First-principles data

NbNi2 (Immm) (+3.6% biaxial strain in the (001) plane) was studied in vdW-DF-cx, where its V/N equals 13.2 Å^3/atom.
Within DFT (LDA), Na3LiSn2O6 (#1) is found to have a V/N of 13.6 Å^3/atom.
Within MACE-MPA-0 (machine-learned potential), VCu3 (#221) is found to have a V/N of 12.8 Å^3/atom.
BeCd3S2Se2 (#160) (under biaxial strain of +1% in the (10-10) plane) was studied in BEEF-vdW, where its V/N equals 25.4 Å^3/atom.
Within CHGNet 0.3.0 (machine-learned potential), K2CoF2Br2 (C2/m) is found to have a V/N of 23.5 Å^3/atom.
CaInGe (P63/mmc) was studied in DFT (LDA), where its V/N equals 22.2 Å^3/atom.
B2NP (#122) (under biaxial strain of -2.4% in the (001) plane) was studied in DFT-r2SCAN, where its V/N equals 8.3 Å^3/atom.
Within DFT-HSE06, BiSeO (I4/mmm) is found to have a V/N of 20.5 Å^3/atom.
W2N (#194) (under biaxial strain of -0.8% in the (0001) plane) was studied in OFR2, where its V/N equals 11.9 Å^3/atom.
Within r2SCAN+D3(BJ)+SOC, AgCNS (Pnnm) (+1.5% biaxial strain in the (001) plane) is found to have a V/N of 19.4 Å^3/atom. In the lab, unstrained AgCNS (Pnnm) shows a volume of 20.16 Å³/atom (diffraction).
ZrNbGe2Sb2 (#99) (under biaxial strain of -1% in the (001) plane) was studied in r2SCAN+D3(BJ), where its V/N equals 19.5 Å^3/atom.
BaCa5HfO8 (#71) was studied in DFT (LDA), where its V/N equals 14.8 Å^3/atom.
Within SOGGA11, δ′-Ti2N (#141) (under biaxial strain of -1% in the (100) plane) is found to have a V/N of 12.7 Å^3/atom. As measured, unstrained Ti2N (I41/amd) has a volume of 12.58 Å³/atom (diffraction).
CdGeN2 (I-4m2) was studied in rev-vdW-DF2, where its V/N equals 20.9 Å^3/atom.
MgAs2 (I4122) (at 1 GPa) was studied in mBEEF, where its V/N equals 23.6 Å^3/atom.
Within DFT-r2SCAN, CsGeSbCl6 (#149) is found to have a V/N of 36.1 Å^3/atom.